| compound | space group | system | functional | remark | result | measured |
|---|---|---|---|---|---|---|
| NaTi(CO3)(PO4) | P21, No. 4 | - | r²SCAN+rVV10 | - | average volume per atom 13.1 Å³/atom | - |
| Ag2MgSiTe4 | I-42m, No. 121 | iron on the silicon site | the study of a defect (r²SCAN+rVV10, against HSE06's band edges) | - | defect formation energy E_f (E_F at midgap, most favorable chemical potentials) 1.06 eV | - |
| Fe2Ge3O8 | C2/m, No. 12 | - | r²SCAN+U | - | enthalpy of formation -1.77 eV atom⁻¹ | - |
| MgCu2-type HfMo2 | - | - | DFT (r2SCAN) | +3.24 eV on another face | E_ads(C) − E_ads(O) (r2SCAN) 3.69 eV | - |
| Sc6Mg2O | Fm-3m | (111) surface | DFT (r2SCAN) | - | ΔE_ads of undissociated H2 at the r²SCAN level -0.21 eV | - |
| La4As3 | I-43d | - | DFT-PBEsol | - | enthalpy of formation -1.35 eV atom⁻¹ | - |
| La4Te2Br3 | P-3m1, No. 164 | - | optB86b-vdW | - | magnetization M 0.00 μB per atom | - |
| CaTi2O4 | Cmcm | - | DFT-PBEsol | - | average volume per atom 10.5 Å³/atom | volume 10.87 Å³/atom (diffraction) |
| SnGe2As3 | P-3m1, No. 164 | - | r²SCAN+rVV10 | - | incompressibility 83 GPa | - |
| NiVO4 | C2/c, No. 15 | - | DFT (r2SCAN) | - | average volume per atom 11.0 Å³/atom | - |
| BeB2C2 | Pmmn | - | hybrid DFT (HSE06) | - | theoretical E_g (direct) 1.65 eV | - |
| Al3BC3 | P63/mmc, No. 194 | (10-10) slab | DFT (r2SCAN) | - | ionization energy 4.82 eV | - |
| kesterite Na2ZnSnS4 | - | - | hybrid DFT (HSE06) | - | theoretical E_g (direct) 3.13 eV | band gap 3.1 eV (tetragonal) |
| ZrNi2Rh | Cmcm, No. 63 | - | DFT (r2SCAN) | - | incompressibility 196 GPa | - |
| Mn2HfS6 | P-3m1, No. 164 | - | r²SCAN+rVV10 | the magnetic order is undecided | maximum atomic magnetic moment μ_max 3.13 μ_B; saturation magnetisation μ_0M_s 0.40 T; energy change from FM to the most stable non-FM ordering 0.0 meV per magnetic atom | - |
| CdZr(AsO4)2 | I-4m2, No. 119 | - | DFT (r2SCAN) | - | average volume per atom 12.2 Å³/atom | - |
| ordered Ba0.5Ca0.5Sn | Amm2, No. 38 | - | DFT (r2SCAN) | - | magnetization M 0.00 μB per atom | - |
| MgZnSe2 | Pmn21 | - | DFT (r2SCAN) | - | enthalpy of formation -1.15 eV atom⁻¹ | - |
| Sr16YCo7Nb8O48 | Fm-3m | - | r²SCAN+U | - | magnetization M 0.00 μB per atom | - |
| Ag2CdGeTe4 | I-4, No. 82 | start: HSE06 | G0W0 from HSE06 | - | lowest direct QP gap from one-shot GW starting from HSE06 1.03 eV; G0W0 offset of the lowest direct gap above the band gap (HSE06 starting point) 0.00 eV | - |
| TiNiCu | P4/nmm | - | DFT (r2SCAN) | - | G 67 GPa; Young's modulus 178 GPa | - |
| AlB2-type LuB2 | P6/mmm | - | DFT (r2SCAN) | - | Wulff-shape surface energy Σγ_hkl A_hkl/ΣA_hkl 2.27 J/m²; equilibrium morphology flatness 1; equilibrium crystal shape (ECS) elongation 1.07; sphericity of the equilibrium crystal shape 0.93; energy of formation for a particle 5 nanometres in size -0.566 eV atom⁻¹ | - |
| Ti6Fe7Al17 | Fm-3m, No. 225 | - | DFT (r2SCAN) | - | enthalpy of formation -0.38 eV atom⁻¹ | - |
| NbRhGe | Pnma, No. 62 | (210) slab | r²SCAN+rVV10 | - | surface energy γ 2.31 J/m² | - |